Simulation summary

* GePSbZn (No. 24): SevenNet-l3i5 (machine-learned potential) bulk modulus B 55 GPa
* face-centered cubic Co: PBEsol bulk modulus B 236 GPa; vs measured: bulk modulus 182 GPa (300 K)
* CSi9 (I-4): PBEsol bulk modulus B 109 GPa
* zinc blende CTa: MACE-MPA-0 (machine-learned potential) bulk modulus B 157 GPa; vs measured: CTa (Fm-3m): bulk modulus 330 GPa
* Li₂NbO₆V (No. 146): CHGNet 0.3.0 (machine-learned potential) bulk modulus B 79 GPa
* Ba₂O₆SnZr (No. 123): LDA bulk modulus B 167 GPa
* ordered In₀.₇₅Ga₀.₂₅Sb (No. 215): PBE bulk modulus B 38 GPa
* Fe4Ni3 (Immm): SevenNet-l3i5 (machine-learned potential) bulk modulus B 153 GPa
* Fe3Co2Ni7 (Pmmm): MACE-MPA-0 (machine-learned potential) bulk modulus B 202 GPa
* BLiO₄Pb (No. 82): PBE bulk modulus B 72 GPa
* Cu (Fm-3m): PBEsol bulk modulus B 166 GPa; vs measured: bulk modulus 140 GPa (cold-drawn)
* BiFe₂O₆Ti (No. 146): CHGNet 0.3.0 (machine-learned potential) bulk modulus B 111 GPa
* Ge₂HfO₈Zr (No. 82): MACE-MPA-0+D3(BJ) (machine-learned potential) bulk modulus B 220 GPa
* B2 NiAl (Pm-3m): PBE bulk modulus B 159 GPa; vs measured: bulk modulus 158 GPa
* In3As2Sb (Cm): PET-OMAD-S (machine-learned potential) bulk modulus B 48 GPa
* InSc2AlS6 (R3): MACE-MPA-0 (machine-learned potential) bulk modulus B 80 GPa